Computed values

r2SCAN+U predicts that Cu₃In₂CrO₆ in P6₃/mcm, no. 193 has a frequency of the strongest infrared line of 441 cm⁻¹, a strength of the strongest infrared line of 3205 km/mol per formula unit, a strength per volume of all the infrared lines of 36.33 km/mol per Å³, a share of the strongest infrared line in the strength of all of 57 % and a highest vibration at Γ, without the longitudinal shift of 727 cm⁻¹.
r2SCAN+U predicts that ErCuO2 in P2/c (remark: with a line 92% as strong at 276 cm⁻¹) has a frequency of the strongest infrared line of 406 cm⁻¹.
r2SCAN+U gives NiHfO3 in R-3 a frequency of the strongest infrared line of 306 cm⁻¹, a strength of the strongest infrared line of 1461 km/mol per formula unit, a strength per volume of all the infrared lines of 73.11 km/mol per Å³, a share of the strongest infrared line in the strength of all of 35 % and a highest vibration at Γ, without the longitudinal shift of 679 cm⁻¹.
r2SCAN gives CuCl2 in Pnnm a frequency of the strongest infrared line of 287 cm⁻¹, a strength of the strongest infrared line of 184 km/mol per formula unit, a strength per volume of all the infrared lines of 4.00 km/mol per Å³, a share of the strongest infrared line in the strength of all of 68 % and a highest vibration at Γ, without the longitudinal shift of 313 cm⁻¹.
r2SCAN+U predicts that Zn₃Ni₁₃O₁₆ in Im3̄m, no. 229 has a frequency of the strongest infrared line of 370 cm⁻¹, a strength of the strongest infrared line of 17082 km/mol per formula unit, a strength per volume of all the infrared lines of 61.57 km/mol per Å³, a share of the strongest infrared line in the strength of all of 94 % and a highest vibration at Γ, without the longitudinal shift of 530 cm⁻¹.
r2SCAN+U predicts that Cu2O(SeO3) in P213 has a frequency of the strongest infrared line of 699 cm⁻¹, a strength of the strongest infrared line of 974 km/mol per formula unit, a strength per volume of all the infrared lines of 36.77 km/mol per Å³, a share of the strongest infrared line in the strength of all of 30 % and a highest vibration at Γ, without the longitudinal shift of 816 cm⁻¹. Measurements on it find a highest zone-centre phonon of 831 cm⁻¹ (cubic P2_13, single crystal, 20 K, IR reflectance).
r2SCAN+U predicts that Ni3V2O8 in Cmce (remark: with a line 87% as strong at 663 cm⁻¹) has a frequency of the strongest infrared line of 791 cm⁻¹.
r2SCAN+U gives CuMg₃O₄ in I4/mcm, no. 140 a frequency of the strongest infrared line of 374 cm⁻¹, a strength of the strongest infrared line of 2180 km/mol per formula unit, a strength per volume of all the infrared lines of 63.69 km/mol per Å³, a share of the strongest infrared line in the strength of all of 46 % and a highest vibration at Γ, without the longitudinal shift of 559 cm⁻¹.